First-principles data

Sc5BN6 (No. 156)
functional: PET-MAD-S 1.6 (machine-learned potential)
V/N: 13.1 Å³/atom

hexagonal K3Bi (No. 194)
functional: PW91
V/N: 45.7 Å³/atom
experimental value: volume 45.17 Å³/atom (diffraction)

Fe2CoPtNi8 (No. 38)
functional: PET-OMat-S (machine-learned potential)
V/N: 11.4 Å³/atom

CuHgI4 (No. 115)
functional: vdW-DF2
V/N: 40.6 Å³/atom

FeSi-type CoGe
functional: DFT (PBE)
V/N: 12.5 Å³/atom

Zr4Co7Ge6 (Im-3m)
functional: DFT (PBE)
V/N: 14.5 Å³/atom

Mn2TlP3 (No. 187), pressurized to 9 GPa
functional: PET-OMat-S (machine-learned potential)
V/N: 14.9 Å³/atom

CoAu2CdZn4 (No. 166)
functional: MACE-MPA-0 (machine-learned potential)
V/N: 15.5 Å³/atom

MoN (No. 194), +1% biaxial strain parallel to (0001)
functional: DFT (PBE)
V/N: 10.2 Å³/atom
experimental value: unstrained MoN (P63mc): volume 10.01 Å³/atom (diffraction)

Zn4SbB3O10 (No. 8), +1% uniaxial deformation along [100]
functional: PET-MAD-S 1.6 (machine-learned potential)
V/N: 11.0 Å³/atom

Ni3AgCu2Sn2 (Pmm2)
functional: revPBE
V/N: 14.8 Å³/atom

InAuO (No. 67), pressurized to 12 GPa
functional: DFT (r2SCAN)
V/N: 16.9 Å³/atom